Simulation summary

palmierite-type Ba3Nb2O8 in R-3m; DFT-LDA; volume: 16.3 Å³ per atom; vs measured: volume = 17.29 Å³/atom (diffraction)
Sb2Se2Te in R3m, -2% uniaxial strain along [0001]; optB86b-vdW; volume: 28.5 Å³ per atom; vs measured: unstrained Sb2Se2Te (R3m): volume = 28.79 Å³/atom (diffraction)
Cs2MgC2O6 in R-3m; PET-OMAD-S+D3(BJ) (machine-learned potential) (remark: doubtful: it relaxed to a cell whose proportions differ from the given one's by over 8%; without LO-TO splitting); highest zone-center phonon: 1408 cm⁻¹
Ag2Ga2S3Te in P3m1; rVV10; volume: 24.8 Å³ per atom
litharge (PbO), +3% uniaxial strain along [001]; rev-vdW-DF2 (remark: without LO-TO splitting); highest zone-center phonon: 399 cm⁻¹
Ti4ZnCoN2 in Amm2; r²SCAN; volume: 12.0 Å³ per atom
InGa2AlAs4 in Pmm2, on the lattice of InGa2AlP4; r²SCAN; mean distance to the nearest neighbour: 2.393 Å; mean distance from the As site to its 4 nearest neighbours: 2.414 Å
Cd3Zn2STe4 in Cm, -2.4% biaxial strain in the (010) plane; HSE; volume: 29.7 Å³ per atom
MgCd3S2Se2 in R3m, -2% biaxial strain in the (0001) plane; GGA-PBEsol; volume: 20.0 Å³ per atom
ferroelectric LiTaO3 in R3c, +3% biaxial strain in the (0001) plane; PET-OMat-S+D3(BJ) (machine-learned potential); volume: 11.0 Å³ per atom; vs measured: unstrained LiTaO3 (R3c): volume = 10.56 Å³/atom (diffraction)
ordered BaSe0.75Te0.25 in I4/mmm, +1% uniaxial strain along [110]; r²SCAN; lowest optical phonon at the zone centre (negative if imaginary): 48.48 cm⁻¹; mean electronic relative permittivity: 4.898; long-wavelength refractive index (mean over directions): 2.213
PbCdBr2I2 in C2/m, +2.25% shear strain between [010] and [001]; DFT-LDA; lowest optical phonon at the zone centre (negative if imaginary): 32.44 cm⁻¹
MgWRh2 in P4/mmm, +4.5% biaxial strain in the (100) plane; WC; lowest optical phonon at the zone centre (negative if imaginary): 115.6 cm⁻¹
Ga2Al2N3As in P3m1, +3% biaxial strain in the (0001) plane; PET-MAD-S 1.6 (machine-learned potential); lowest optical phonon at the zone centre (negative if imaginary): 82.44 cm⁻¹
CrMo3Ru2 in R-3m, +2.4% biaxial strain in the (11-20) plane; GGA-PBEsol; lowest optical phonon at the zone centre (negative if imaginary): 68.30 cm⁻¹
TiSn3S6Te2 in P3m1; r2SCAN+D3(BJ)+SOC; formation energy: -0.66 eV per atom
Mn3Sn2Al in Cmmm; DFT-LDA (remark: not the ground state; doubtful: it includes the strain energy of another functional's geometry); formation energy: 0.37 eV per atom
BaMnAs in P4/nmm; rVV10; lattice constant a: 3.979 Å; lattice constant c: 10.25 Å; density: 5.466 g/cm³; mean distance to the nearest neighbour: 2.728 Å
MgCu2O3 in Pmmn; HSE03; volume: 10.1 Å³ per atom; vs measured: volume = 9.94 Å³/atom (diffraction)
Ga2NP in R3m, -2% uniaxial strain along [1-100]; PET-MAD-S 1.6 (machine-learned potential); energy relative to the unstrained cell: 3.115 meV/atom; uniaxial stress, positive in tension: -3.256 GPa
HfMoSn in I4/mmm, on the lattice of HfNbSn; HSE; theoretical band gap: 0.00 eV
Cs2TeS2 in Cmc21; MS2 (remark: doubtful: it includes the strain energy of another functional's geometry); formation energy: -0.98 eV per atom
Hf4Al2CB in P-3m1; r²SCAN; resistivity from phonons at 300 K (in the basal plane): 27.61 μΩ cm; resistivity from phonons at 300 K (along c): 286.2 μΩ cm; electron-phonon coupling constant λ: 0.620; electrons' mean free path at 300 K: 4.648 nm
RbHgF in P4/nmm, on the lattice of CsHgF; GGA-PBEsol; theoretical band gap: 0.82 eV
Sr2PdSn3 in Cm; r²SCAN; formation energy: -0.69 eV per atom
ZrGeC2 in P3m1; DFT-LDA (remark: doubtful: it includes the strain energy of another functional's geometry); formation energy: 0.27 eV per atom
Y6In2O in Fm-3m; DFT-LDA; density of states within about 0.2 eV of the Fermi level: 0.790 states/eV per atom
CrVO4-type AlPO4; GGA-PBEsol; bulk modulus: 127 GPa; vs measured: bulk modulus = 118 GPa
TaNbCuAl3 in R3m; GGA-PBEsol; formation energy: -0.39 eV per atom
KLiTl2O2 in Cm; HSE; theoretical smallest direct gap: 2.614 eV; hole mass (harmonic mean over directions): 1.377 m_e; shear modulus (Hill average): 11.46 GPa; Young's modulus (Hill average): 29.10 GPa; Poisson's ratio (Hill average): 0.270; longitudinal speed of sound in a polycrystal: 2.433 km/s
BaZrSi2O7 in C2; HSE; theoretical smallest direct gap: 6.278 eV
SrCa2CuN in P4/mmm; PET-OMAD-S (machine-learned potential); bulk modulus: 46 GPa